B1 ThAs
functional: PBEsol, Reuss's bound at 300 K
BR (300 K, PBEsol): 106 GPa
measured: bulk modulus = 118 GPa (high-pressure X-ray diffraction)